1. orthorhombic WMoSSe3 in Pmn21, ultrathin sheet, 3 monolayers: HSE06@PBE (remark: doubtful) CBM depth below vacuum 3.32 eV
2. monoclinic In2GeSiO7 in Cm: LAK computed band gap E_g 3.37 eV
3. monoclinic ordered InSb0.5As0.5 in Cm: PET-MAD-S 1.6 (machine-learned potential) formation energy per atom -0.29 eV/atom
4. PdSe2 in Pa-3, Ir substituting for Pd, 1 in 8: DFT (PBE) density of electronic states g(E) within roughly 0.4 eV on either side of the Fermi level 0.567 states/eV per atom
5. orthorhombic ordered TlCl0.5I0.5 in Amm2, ultrathin sheet, 2 monolayers: rev-vdW-DF2 cleaving energy 0.29 J/m2
6. stishovite (silicon(IV) oxide), point defect Sn_{Si}, on 1 of 16 sublattice sites: DFT (PBE) (remark: doubtful) substitutional energy 4.79 eV
7. IrPdSi2 in Pmn21, (100) surface, 5.2 Å film: DFT (PBE) work function φ 4.84 eV
8. orthorhombic ordered Sc0.5Al0.5N(010) surface in Pna21, slab thickness = 10.3 Å: DFT-LDA CBM depth below vacuum 2.01 eV
9. hexagonal YFeNi4 in P-6m2: SevenNet-0 (machine-learned potential) formation energy per atom -0.27 eV/atom
10. FeB-type hafnium monosilicide(001) surface in Pnma, slab thickness = 13.1 Å: DFT (PBE) density of electronic states g(E) within roughly 0.2 eV on either side of the Fermi level 0.605 states/eV per atom
11. cubic indium monophosphide(110) surface in F-43m, slab thickness = 10.5 Å: PBE+D3(BJ) CBM depth below vacuum 4.14 eV; vs expt.: electron affinity = 4.4 eV ((110) face, derived from the photoelectric threshold)
12. tetragonal Ba4HfTiZr2O12 in I4/mmm: HSE06 hybrid DFT computed band gap E_g 3.90 eV
13. rhombohedral ordered InTe0.5Se0.5 in R3m, ultrathin sheet, layer count 1: r²SCAN+D3(BJ) electron band mass 0.19 m0
14. monoclinic AgInCl4 in C2/m: revTPSS computed band gap E_g 1.94 eV
15. monoclinic In3Ga2As3Sb2 in Cm, point defect v_{In}^× (next to 1 As and 3 Sb), 30-atom supercell, referenced to the pure elements: MACE-MPA-0+D3(BJ) (machine-learned potential) energy of formation 0.69 eV
16. orthorhombic zinc silicon nitride(010) surface in Pna21, slab thickness = 15.8 Å: PBE+D3(BJ) CBM depth below vacuum 3.36 eV
17. monoclinic BaSr2Ca3Hg4 in Pm: MACE-MPA-0 (machine-learned potential) modulus of rigidity (Hill average) 10.79 GPa, Hill Young's modulus E_H 28.25 GPa, Γ-point frequency of the computational cell's topmost phonon branch 130.8 cm-1, excess enthalpy over a mechanical mixture of Amm2 Sr3Ca3Hg4 and Amm2 Ba3Ca3Hg4 2.222 meV/atom
18. TiN in P63/mmc, neutral N vacancy, 48-atom cell: DFT (PBEsol) average outward movement of the atoms coordinating the defect site 0.068 Å, maximum change in position of a host atom 0.111 Å
19. NbSn2S4Se2 in P3m1, neutral Sn interstitial, 36-atom cell, from the pure elements: PBE+D3(BJ) energy of formation 0.83 eV
20. Zn3SSe2 in Cmc21, (100) surface, 17.6 Å film: DFT (PBEsol) CBM depth below vacuum 3.91 eV
21. rhombohedral HfNbC2(10-10) surface in R-3m, slab thickness = 5.5 Å: DFT (PBEsol) avg. NN distance r_NN 2.065 Å, film thickness (nucleus to nucleus) 4.374 Å, minimum interatomic distance 1.967 Å
22. ordered Cd0.5Hg0.5S, slab model of the (11-20) surface, slab thickness ca. 8 Å, Miller indices {110} in the underlying cubic lattice, Te substitution at the outermost S positions: LAK ionisation energy 4.99 eV
23. trigonal CaPbMg4S6O24 in P-3: LAK (remark: doubtful: it includes the strain energy of another functional's geometry) formation energy per atom -2.18 eV/atom
24. cubic magnesium monoxide(110) surface in Fm-3m, slab thickness = 9.0 Å: SevenNet-l3i5+D3(BJ) (machine-learned potential) surface energy 2.62 J/m2; vs expt.: MgO (Fm-3m): mean surface energy = 1 J/m² (298 K, in vacuum)